{"compound": "VW₃O₈", "space_group": "Immm", "method": "SCAN+rVV10", "density of states within about 0.4 eV of the Fermi level [states/eV per atom]": 0.301, "spin polarisation near the Fermi level [%]": -23.67, "largest spin moment on one atom [μB]": 1.817}
{"compound": "WSbS₅", "space_group": "C2/c", "method": "MS-PBEl", "density of states within about 0.4 eV of the Fermi level [states/eV per atom]": 0.375}
{"compound": "Fe3Co2Pt4Ni3", "space_group": "P2/m", "method": "hybrid DFT (HSE06)", "density of states within about 0.4 eV of the Fermi level [states/eV per atom]": 0.199, "spin polarisation near the Fermi level [%]": -10.76, "largest spin moment on one atom [μB]": 3.562}
{"compound": "Y₆FeO₁₂", "space_group": "R-3", "method": "DFT (r2SCAN)", "density of states within about 0.4 eV of the Fermi level [states/eV per atom]": 0.384, "spin polarisation near the Fermi level [%]": -47.99}
{"compound": "Ti₂Co₃Ge", "space_group": "P6₃/mmc", "method": "DFT-PBEsol", "density of states within about 0.4 eV of the Fermi level [states/eV per atom]": 1.157, "shear modulus (Hill average) [GPa]": 79.00, "Young's modulus (Hill average) [GPa]": 210.9, "elastic constant C11 [GPa]": 376.2, "elastic constant C12 [GPa]": 114.3, "elastic constant C13 [GPa]": 139.0}
{"compound": "Ag₂FeCuAs₂O₈", "space_group": "P-4", "method": "DFT (r2SCAN)", "density of states within about 0.4 eV of the Fermi level [states/eV per atom]": 0.174, "spin polarisation near the Fermi level [%]": -99.49, "shear modulus (Hill average) [GPa]": 21.38, "Young's modulus (Hill average) [GPa]": 57.39, "elastic constant C11 [GPa]": 163.9, "elastic constant C12 [GPa]": 88.70}
{"compound": "Nb8Sn3AuC4", "space_group": "Imm2", "system": "at 6 GPa", "method": "r²SCAN+SOC", "density of states within about 0.4 eV of the Fermi level [states/eV per atom]": 0.473}
{"compound": "Cd₂FeO₃Cl", "space_group": "P4/nmm", "method": "optB88-vdW", "density of states within about 0.4 eV of the Fermi level [states/eV per atom]": 0.382, "spin polarisation near the Fermi level [%]": -64.15, "largest spin moment on one atom [μB]": 3.499}
{"compound": "Sr3Cu2Fe2O5Se2", "space_group": "I4/mmm", "method": "DFT-PBEsol", "density of states within about 0.4 eV of the Fermi level [states/eV per atom]": 0.329, "spin polarisation near the Fermi level [%]": -22.30, "largest spin moment on one atom [μB]": 2.956, "experimental value": "ordered moment = 3.6 μB (for Fe, 2 K, neutron powder diffraction)"}
{"compound": "Ga₂AlN₂P", "space_group": "P6₃mc", "method": "rSCAN", "density of states within about 0.4 eV of the Fermi level [states/eV per atom]": 0.052}
{"compound": "RbRaF₆", "space_group": "P-3", "method": "DFT-PBEsol", "remark": "doubtful: the cells may differ in a second way, such as a distortion that only some of them made, so their differences needn't come from the stated change", "density of states within about 0.4 eV of the Fermi level [states/eV per atom]": 1.119}
{"compound": "YZrTiNi9", "space_group": "R3m", "system": "+2% biaxial strain in the (0001) plane, other dimensions held", "method": "hybrid DFT (HSE06)", "density of states within about 0.4 eV of the Fermi level [states/eV per atom]": 0.656, "energy relative to the unstrained cell [meV/atom]": 12.47, "mean in-plane stress, positive in tension [GPa]": 7.276}
{"compound": "GaBNSb", "space_group": "P3m1", "system": "on the lattice of AlBNSb", "method": "rev-vdW-DF2", "density of states within about 0.4 eV of the Fermi level [states/eV per atom]": 0.153}
{"compound": "U₂Co₃Si", "space_group": "P6₃/mmc", "system": "(0001) plane strained biaxially by +3.6%, remaining dimensions unchanged", "method": "DFT (r2SCAN)", "density of states within about 0.4 eV of the Fermi level [states/eV per atom]": 1.026, "spin polarisation near the Fermi level [%]": 24.57, "largest spin moment on one atom [μB]": 1.258}
{"compound": "Mo₂WMn₆Si₃", "space_group": "C2/m", "method": "rMS-RPBEl", "density of states within about 0.4 eV of the Fermi level [states/eV per atom]": 0.512}
{"compound": "Nb3VAu2", "space_group": "P1", "method": "DFT (r2SCAN)", "density of states within about 0.4 eV of the Fermi level [states/eV per atom]": 0.686, "energy relative to the Amm2 order [meV/atom]": 9.095}
{"compound": "RhSiS", "space_group": "P2₁/c", "method": "DFT (r2SCAN)", "density of states within about 0.4 eV of the Fermi level [states/eV per atom]": 0.181}
{"compound": "TiIrSi", "space_group": "Pnma", "system": "at 5 GPa", "method": "rSCAN", "density of states within about 0.4 eV of the Fermi level [states/eV per atom]": 0.588}
{"compound": "Mn₃GaVSe₈", "space_group": "R3m", "method": "DFT (LDA)", "density of states within about 0.4 eV of the Fermi level [states/eV per atom]": 0.521, "spin polarisation near the Fermi level [%]": -39.39, "largest spin moment on one atom [μB]": 1.893}
{"compound": "W₂VSnS₈", "space_group": "Imm2", "method": "HSE06+D3(BJ)", "remark": "doubtful: the cells may be in different spin or electronic states, so their differences needn't come from the stated change", "density of states within about 0.4 eV of the Fermi level [states/eV per atom]": 0.132, "spin polarisation near the Fermi level [%]": 35.40, "largest spin moment on one atom [μB]": 1.234}
{"compound": "VPd₃", "space_group": "Fmmm", "system": "(001) in-plane biaxial strain of +2%", "method": "TPSS", "density of states within about 0.4 eV of the Fermi level [states/eV per atom]": 0.857, "largest spin moment on one atom [μB]": 0.992}
{"compound": "o-MAX TiMo₂AlC₂", "method": "MS1", "density of states within about 0.4 eV of the Fermi level [states/eV per atom]": 0.425}
{"compound": "InSb", "space_group": "Pmna", "system": "uniaxially strained by +3% along [001], zero transverse strain", "method": "DFT (LDA)", "density of states within about 0.4 eV of the Fermi level [states/eV per atom]": 0.552}
{"compound": "IrWO₄", "space_group": "I4₁md", "system": "+1.6% strain applied along the [100] axis", "method": "DFT (r2SCAN)", "density of states within about 0.4 eV of the Fermi level [states/eV per atom]": 0.496, "energy relative to the unstrained cell [meV/atom]": 2.520, "uniaxial stress, positive in tension [GPa]": 4.783}